Simulation summary

| compound | space group | system | measured | method | remark | result |
|---|---|---|---|---|---|---|
| Ti$_2$MnFe | P4/mmm, no. 123 | +2.25% equibiaxial strain in (001), other strain components zero | - | PBE+D2 | - | average DOS within approximately ±0.2 eV of the Fermi level 0.624 states/eV per atom; ⟨v$_F$⟩ 3.815 10⁵ m/s; spin polarization around the Fermi energy -54.62 %; maximum local spin moment 0.871 μB |
| Mg$_2$PbZn$_3$Te$_6$ | P3m1, no. 156 | - | - | GGA-PBEsol | - | D$_{calc}$ 5.239 g/cc; average distance from each atom to its closest neighbor 2.713 angstrom; lattice parameter a 4.405 angstrom; lattice constant c 22.96 angstrom; avg. NN distance at the Pb site (4 neighbors) 3.097 angstrom |
| ZrNiSi2 | P4/mmm | - | - | GGA-PBEsol | - | cell volume per atom 14.2 Å^3/atom |
| SrPbTi2O6 | Pmm2 | - | - | GGA-PBEsol | doubtful: it includes the strain energy of another functional's geometry | E$_{form}$ -2.77 eV/atom |
| Sc$_2$InAlO$_6$ | R3, no. 146 | R3 ordering, 23% unlike pairs | - | rSCAN | doubtful: it includes the strain energy of another functional's geometry | E$_{form}$ -3.19 eV/atom |
| ordered Hg$_{0.8}$Zn$_{0.2}$Te | I$\bar{4}$m2, no. 119 | - | - | PET-OMAD-S (machine-learned potential) | - | E$_{form}$ -0.18 eV/atom |
| CuFe | P-6m2 | -3% biaxial strain in the (10-10) plane, other dimensions held | unstrained Fe0.5Cu0.5 (alloy, Fm-3m): ordered moment 2.35 μB (for Fe, low-temperature saturation magnetization) | GGA-PBEsol | - | average DOS within approximately ±0.2 eV of the Fermi level 0.785 states/eV per atom; ⟨v$_F$⟩ 3.869 10⁵ m/s; spin polarization around the Fermi energy -29.68 %; maximum local spin moment 2.101 μB; average in-plane normal stress (+ tensile, − compressive) -13.59 GPa |
| Pt2Ge | P63/mmc | - | - | GGA-PBE | - | cell volume per atom 16.0 Å^3/atom |
| TlI | - | ultrathin sheet, biaxially strained in plane by +1% | - | GGA-PBEsol | - | ionization energy 5.24 eV |
| Na$_2$MgSe$_2$ | Ibam, no. 72 | uniaxial strain ε = +1.2% along [001] | - | DFT-LDA | doubtful | harmonic average of the effective mass of holes over crystal directions 0.525 m₀ |
| ordered WSe$_{0.75}$Te$_{1.25}$ | P3m1, no. 156 | -0.8% (0001) biaxial strain | - | GGA-PBE | - | electron effective mass m* 0.47 m₀ |
| ZrSiO$_4$ | F$\bar{4}$3m, no. 216 | - | ZrSiO4 (zircon, I41/amd): density 4.6 g/cm³ (natural zircon sand grains) | GGA-PBE | - | lattice parameter a 8.282 angstrom; D$_{calc}$ 2.143 g/cc; average distance from each atom to its closest neighbor 1.686 angstrom |
| wurtzite Si$_{0.5}$Ge$_{0.5}$ | - | - | - | GGA-PBEsol | - | E$_{form}$ 0.03 eV/atom |
| ZrPtSi | F$\bar{4}$3m, no. 216 | - | - | rVV10 | - | E$_{form}$ -0.93 eV/atom |
| Ru$_4$SiPb | P$\bar{6}$m2, no. 187 | - | - | GGA-PBEsol | - | magnetic moment 0.19 μB/atom |
| α-CsPbCl$_3$ | - | - | shear modulus 5.67 GPa (cubic perovskite, 323 K, Hill average of single-crystal constants, pulse ultrasonic elastic constants), C44 5.04 GPa (by ultrasound) | GGA-PBE | - | G$_H$ 9.37 GPa; Young's modulus (Voigt–Reuss–Hill average) 24.60 GPa; C11 49.30 GPa; C12 8.12 GPa; C44 5.18 GPa |
| S | P3221 | - | - | DFT-LDA | doubtful: it relaxed to a cell whose proportions differ from the given one's by over 8% | harmonic average of the effective mass of holes over crystal directions 0.556 m₀ |
| Pb$_3$S$_2$Se | P$\bar{3}$m1, no. 164 | +1.6% (0001) biaxial strain | - | DFT-LDA | - | (0001) out-of-plane strain -1.758 % |
| Gd$_2$CuO$_4$ | I4/mmm, no. 139 | uniaxial strain ε = -0.5% along [110] | unstrained Gd2CuO4 (I4/mmm): volume 12.75 Å³/atom (diffraction) | MACE-MPA-0 (machine-learned potential) | - | cell volume per atom 13.0 Å^3/atom |
| PdAu2In3 | P3m1 | on the lattice of NiAu2In3 | - | GGA-PBE | doubtful | average DOS within approximately ±0.2 eV of the Fermi level 0.287 states/eV per atom |
| CrCl$_3$ | - | ultrathin sheet | - | LDA+U | - | maximum local spin moment 3.013 μB |
| TlNaI$_2$ | P4/mmm, no. 123 | - | - | DFT-LDA | - | E$_{form}$ -1.24 eV/atom |
| ZnCd$_3$Se$_2$Te$_2$ | P3m1, no. 156 | - | - | GGA-PBE | - | lowest q = 0 optical phonon frequency ν$_{opt}$ (minus sign if imaginary) 25.91 cm^-1 |
| HfSn$_3$O$_8$ | Pmmm, no. 47 | [100]–[001] shear strain: +1.5% | - | GGA-PBE | doubtful: the differences between the cells may be largely numerical noise or rounding | electron effective mass m* 0.24 m₀ |
| Ba$_2$NdPaO$_6$ | Fm$\bar{3}$m, no. 225 | - | - | MACE-MPA-0 (machine-learned potential) | - | polycrystalline longitudinal sound velocity 5.169 km/s; S-wave velocity of the polycrystalline material 2.703 km/s; Debye temperature derived from elastic moduli 340.7 K |
| GeSb$_2$Se$_4$ | I$\bar{4}$m2, no. 119 | external pressure of 2 GPa | - | GGA-PBEsol | - | lattice parameter a 5.594 angstrom; lattice constant c 11.00 angstrom; D$_{calc}$ 6.097 g/cc; average distance from each atom to its closest neighbor 2.757 angstrom; shortest Sb–neighbor distance in the first coordination shell 2.797 angstrom; distance from Sb to its farthest first-shell neighbor 2.849 angstrom |
| KBa$_4$Sb$_3$O | I4/mcm, no. 140 | - | a = 8.824, c = 16.594 Å | GGA-PBE | - | lattice parameter a 8.926 angstrom; lattice constant c 16.76 angstrom; D$_{calc}$ 4.823 g/cc; average distance from each atom to its closest neighbor 2.883 angstrom |
| Zr$_2$AlN | P6$_3$/mmc, no. 194 | +2% equibiaxial strain in (0001), other strain components zero | - | GGA-PBEsol | - | calculated VBM–CBM gap 0.00 eV |
| ordered Ge$_{0.5}$Si$_{0.5}$O$_2$ | Cmmm, no. 65 | -2% (100) biaxial strain | - | GGA-PBEsol | - | low-frequency dielectric constant 11.3 |
| WTiO4 | Cmmm | +1% uniaxial strain along [001] | - | MACE-MPA-0 (machine-learned potential) | doubtful: it relaxed to a cell whose proportions differ from the given one's by over 8% | strain energy E$_s$ 0.766 meV per atom; stress along the uniaxial loading direction (positive for tension) 2.107 GPa |
| hcp Ni | P6$_3$/mmc, no. 194 | - | - | r²SCAN | - | lowest q = 0 optical phonon frequency ν$_{opt}$ (minus sign if imaginary) 111.0 cm^-1 |
| ordered MoSe$_{0.75}$Te$_{1.25}$ | Pm, no. 6 | - | - | rev-vdW-DF2 | doubtful | harmonic average of the effective mass of holes over crystal directions 1.446 m₀ |